We ran PET-OMAD-S (machine-learned potential) on BaHfH₆ [#12] and found that its ΔH_f is -0.3 eV per atom.

We ran GW (G0W0 from PBE) on BeZnSe2 [P3m1] (+4.5% shear strain between [1-100] and [0001]) and found that its computed bandgap is 3.5 eV.

When ZnGa₆SiN₈ [#6] (at 9 GPa) is calculated with PBE0@PBE, the computed direct band gap is 4.159 eV.

We ran PET-MAD-S 1.6 (machine-learned potential) on NaAg3Al [P6/mmm] (remark: without LO-TO splitting) and found that its highest optical phonon frequency at Γ is 302 cm^-1.

When BaMnSn₂ [#139] is calculated with BLYP, the magnetic moment is 0.0 μB/atom.

We ran DFT-PBE on GaAlPSb [R3m] (remark: doubtful: the gap is so narrow that the bands may be inverted) and found that its average electron effective mass is 0.14 m_e.

We ran PBE0 on wurtzite CuI [P63mc] and found that its computed bandgap is 2.7 eV. In experiments on CuI (F-43m), the band gap is 2.9 eV (298 K, direct).

We ran DFT-PBEsol on K₃TaNb₂O₉ [#99] (+3% uniaxial strain along [110], other dimensions held) and found that its σ (uniaxial, tension positive) is 9.488 GPa.

We ran MACE-MPA-0 (machine-learned potential) on AgAl₅ [#10] and found that its ΔH_f is 0.0 eV per atom.

We ran DFT-PBEsol on AuBiTe₂ [#156] and found that its a-axis lattice constant is 4.581 angstrom, its cell parameter along the c axis is 7.805 angstrom, its crystal density is 7.739 g/cm3 and its mean nearest-neighbour distance is 2.802 angstrom.

When Nb₃Co₂₀C₆ [#225] is calculated with DFT-PBE, the ΔH_f is 0.0 eV per atom.

We ran GFN1-xTB (tight binding) on a 2D form of molybdenum(IV) sulfide (-0.8% uniaxial strain in its plane, at right angles to a shortest lattice vector) (remark: without LO-TO splitting) and found that its highest optical phonon frequency at Γ is 411 cm^-1.

We ran DFT-PBEsol on GeSn₄C [#156] and found that its density of states within about 0.2 eV of the Fermi energy is 0.264 states/eV per atom.

When In6Se7 [P21/m] (+2% uniaxial strain along [100]) is calculated with DFT-PBE, the volume is 27 Å³/atom. As measured, unstrained In6Se7 (P21) has a volume of 25.55 Å³/atom (diffraction).

We ran DFT-PBE on TiTaO₄ [#119] (-2% uniaxial strain along [100]) and found that its volume is 13 Å³/atom.

When MoRhCo2 [P3m1] is calculated with SevenNet-0 (machine-learned potential), the elastic constant C44 is 33.04 GPa, the ν_VRH is 0.401, the longitudinal sound velocity v_l (polycrystalline) is 4.804 km/s, the transverse wave speed c_T in a polycrystalline solid is 1.955 km/s and the θ_D from elastic constants is 279.8 K.